Calculated properties

DFT-PBE gives SrBiO2I (Cmcm) a calculated E$_{gap}$ of 2.89 eV. PBE+D3(BJ) gives ordered GaTe$_{0.5}$Se$_{0.5}$ (P$\bar{3}$m1, No. 164) a harmonic average of the effective mass of holes over crystal directions of 0.131 m_e. PBEsol+D3(BJ) predicts that In substituting for Ca in SrCaF4 (R-3m) (under -1.5% of biaxial strain in the (0001) plane ({111} on the underlying cubic axes), 1 in 4) has a net spin magnetisation per cell of 1 μ_B and a maximum spin magnetic moment on a single atom of 0.482 μ_B. DFT-PBEsol predicts that W$_\text{Mo}$ in ordered Hf$_{0.5}$Zr$_{0.5}$Mo$_2$ (F$\bar{4}$3m, No. 216) (dopant: W, 6.25%) has an average DOS within approximately ±0.4 eV of the Fermi level of 0.583 states/eV per atom. DFT-PBEsol predicts that Mg$_\text{Ag}$ in CsRbAgInBr$_6$ (F$\bar{4}$3m, No. 216) (1 in every 4 substituted) has a unit cell dimension a of 10.90 angstrom, an average nearest-neighbor distance at the 6-coordinate dopant site of 2.657 angstrom and a per-atom volume change ΔV/V$_0$ of 0.478 %. DFT-PBEsol gives the R8 Ge(11$\bar{2}$0) surface (H-passivated thin film, t = 7.4 Å) a z$_{max}$ − z$_{min}$ of the non-H nuclei in the slab of 6.828 angstrom and a shortest distance between non-H atoms of 2.408 angstrom. MACE-MPA-0+D3(BJ) (machine-learned potential) predicts that the indium antimonide InSb has a volume per atom of 34.8 Å³ per atom. In experiments on InSb (F-43m), the volume is 33.85 Å³/atom (diffraction). r2SCAN+D3(BJ) gives Si substituting for P in Pd3P2S8 (P-3m1) (1 in 4) a substitutional energy of 0.04 eV. DFT-PBE predicts that neutral V$_\text{Al}$ (site 4 of 8) in ordered AlP$_{0.875}$As$_{0.125}$ (R3m, No. 160) (48-atom simulation cell) has an average outward movement of the atoms coordinating the defect site of -0.005 angstrom and a maximum displacement of a host atom from its unrelaxed position of 0.043 angstrom. PBE+D3(BJ) gives 2H-GaP (remark: doubtful: it includes the strain energy of another functional's geometry) a formation energy of -0.39 eV atom⁻¹. As measured, GaP (sphalerite, F-43m) has a formation enthalpy of -24.4 kcal/mol (298 K, dissociation pressure). AM05 predicts that the (110) surface of NiAgCu2Al2 (P4mm) (6.4 Å film) (remark: doubtful: it includes the strain energy of another functional's geometry) has a γ$_{surf}$ of 1.55 J m-2. PET-MAD-S 1.6 (machine-learned potential) predicts that neutral V$_\text{Cu}$ in auricupride (AuCu$_3$) (32-atom supercell, Au-rich conditions) has a defect formation energy of 0.84 eV. DFT-PBEsol predicts that rock-salt ScN (Fm-3m) has a unit cell dimension a of 4.466 angstrom, a theoretical density of 4.397 g/cm^3, an average nearest-neighbor distance of 2.233 angstrom and an average distance from Sc to its 6 nearest neighbors of 2.233 angstrom. Experiment gives ScN (Fm-3m) a = 4.44 Å (diffraction) and a density of 4.21 g/cm³ (cubic, theoretical (fully dense) density). DFT-r2SCAN predicts that the MoSi$_2$C$_3$(010) surface (Imm2, No. 44) (film 14.4 angstroms in thickness) has a work function of 5.23 eV. DFT-PBE predicts that the In$_3$NPAs(010) surface (Cm, No. 8) (film 6.1 angstroms in thickness) has a γ$_{surf}$ of 0.59 J m-2. DFT-PBEsol predicts that SiGe3C4 (P-43m) has a theoretical density of 5.316 g/cm^3, an average nearest-neighbor distance of 1.928 angstrom, a unit cell dimension a of 4.512 angstrom, an average distance from Si to its 4 nearest neighbors of 1.901 angstrom and an average distance from Ge to its 4 nearest neighbors of 1.972 angstrom.